LiCa5Hg5Sn (Imm2), on the lattice of LiCa5Zn5Sn | HISS | DOS near E_F (about ±0.4 eV): 0.363 states/eV per atom
Mo4Au3O12 (Im-3), -1% biaxial strain in the (001) plane | r2SCAN | DOS near E_F (about ±0.4 eV): 0.289 states/eV per atom | E_strain: 3.680 meV atom⁻¹ | half-trace of the in-plane stress tensor (compression negative): -4.730 GPa
SnFeLa2 (#62) | HSE06 | DOS near E_F (about ±0.4 eV): 0.623 states/eV per atom
Ir2PtCoGe2Si6 (#6), (001) in-plane biaxial strain of -3% | r2SCAN+SOC | DOS near E_F (about ±0.4 eV): 0.271 states/eV per atom | E_strain: 12.12 meV atom⁻¹ | half-trace of the in-plane stress tensor (compression negative): -3.939 GPa
TiZrV2Se8 (P2/m), at 1 GPa | r2SCAN+D3(BJ) | DOS near E_F (about ±0.4 eV): 0.385 states/eV per atom | spin polarization near the Fermi level: 56.54 % | maximum local spin moment: 1.446 μ_B
GaBNSb (#156), under an applied pressure of 4.5 GPa | rev-vdW-DF2 | DOS near E_F (about ±0.4 eV): 0.148 states/eV per atom
Ni2CoRuSi8 (#166) | vdW-DF3-opt2 | DOS near E_F (about ±0.4 eV): 0.273 states/eV per atom
Sn3TaS2Se6 (#156) | HSE06+D3(BJ) | DOS near E_F (about ±0.4 eV): 0.151 states/eV per atom
CdCu2SiSe4 (#40) | SCAN+rVV10 | DOS near E_F (about ±0.4 eV): 0.337 states/eV per atom
Ir12Co2Ni (I4/m), +0.8% biaxial strain in the (001) plane | rMS-RPBEl | DOS near E_F (about ±0.4 eV): 1.002 states/eV per atom | spin polarization near the Fermi level: -0.68 % | maximum local spin moment: 1.684 μ_B
Zr5HfN5 (#12) | LAK | DOS near E_F (about ±0.4 eV): 0.359 states/eV per atom
PbNiTi (#63) | r2SCAN (remark: doubtful: the average over energy may be far from the value at the Fermi level itself, and can even change the other way) | DOS near E_F (about ±0.4 eV): 0.794 states/eV per atom
ordered In2.5Ga0.5S4 (#82) | PBEsol | DOS near E_F (about ±0.4 eV): 0.245 states/eV per atom
NpSi (#11), (100) in-plane biaxial strain of +3% | PBEsol+SOC | DOS near E_F (about ±0.4 eV): 2.172 states/eV per atom | maximum local spin moment: 2.913 μ_B | maximum on-site orbital magnetic moment (absolute value): 1.833 μ_B
Ti3Se5 (#15), ε_[010] = +3.6%, uniaxial | PBEsol | DOS near E_F (about ±0.4 eV): 0.658 states/eV per atom | E_strain: 7.461 meV atom⁻¹ | axial stress under uniaxial loading (tensile positive): 3.557 GPa
AlGaNAs (Pmm2), Pmm2 order with 44% unlike pairs | HSE06 | DOS near E_F (about ±0.4 eV): 0.061 states/eV per atom
Nb4WCr3N4 (Amm2), +1% uniaxial strain along [100], other dimensions held | r2SCAN+rVV10 | DOS near E_F (about ±0.4 eV): 0.356 states/eV per atom
Cd7S5SeTe (#160) | HSE06 | DOS near E_F (about ±0.4 eV): 0.067 states/eV per atom
WMoNb2Se10 (#115) | mBEEF | DOS near E_F (about ±0.4 eV): 0.433 states/eV per atom
Au4V (#12), (100) biaxial strain, ε_∥ = +3%, ε_⊥ = 0 | r2SCAN | DOS near E_F (about ±0.4 eV): 0.448 states/eV per atom | maximum local spin moment: 2.541 μ_B | E_strain: 26.72 meV atom⁻¹ | half-trace of the in-plane stress tensor (compression negative): 7.626 GPa [observed: unstrained Au4V (I4/m): ordered moment 1 μB (for V, pulsed-field magnetization)]
V3NbSe6Te2 (#156), at the lattice parameters of NbZr3Se6Te2 | rev-vdW-DF2 | DOS near E_F (about ±0.4 eV): 0.676 states/eV per atom | spin polarization near the Fermi level: 8.38 % | maximum local spin moment: 1.221 μ_B
SnSc8Ge3N2 (#38) | LDA | DOS near E_F (about ±0.4 eV): 0.654 states/eV per atom
Ni12Pt2MoCr (#65), [001]–[010] shear strain: +1.5% | r2SCAN (remark: doubtful: the run may have ended in a false, metastable or unconverged electronic or spin state) | DOS near E_F (about ±0.4 eV): 1.271 states/eV per atom | spin polarization near the Fermi level: -21.12 % | maximum local spin moment: 2.706 μ_B
MnPtNi2N (P4/mmm), spins parallel | LDA | DOS near E_F (about ±0.4 eV): 1.015 states/eV per atom | spin polarization near the Fermi level: 8.02 % | maximum local spin moment: 2.500 μ_B
MnZn2 (Pmn21) | r2SCAN | DOS near E_F (about ±0.4 eV): 0.406 states/eV per atom | maximum local spin moment: 3.562 μ_B
Al5AgIrY (#12), ε_[010] = +2%, uniaxial | M11-L | DOS near E_F (about ±0.4 eV): 0.331 states/eV per atom
V2MnIr9 (P4/mmm) | HSE06 (remark: not the ground state) | DOS near E_F (about ±0.4 eV): 0.461 states/eV per atom | spin polarization near the Fermi level: 23.20 % | maximum local spin moment: 4.071 μ_B
Nb5Ba2O9 (#123) | BLYP | DOS near E_F (about ±0.4 eV): 0.213 states/eV per atom
PdSiP2 (#46) | SG4 | DOS near E_F (about ±0.4 eV): 0.315 states/eV per atom
Ga3Al5N4As4 (#160) | PBEsol | DOS near E_F (about ±0.4 eV): 0.139 states/eV per atom
Nb3Si (I-4) | r2SCAN+SOC | DOS near E_F (about ±0.4 eV): 0.754 states/eV per atom
L10 MnPt, (100) biaxial strain, ε_∥ = +3%, ε_⊥ = 0 | HSE06 (remark: doubtful: the run may have ended in a false, metastable or unconverged electronic or spin state) | DOS near E_F (about ±0.4 eV): 0.280 states/eV per atom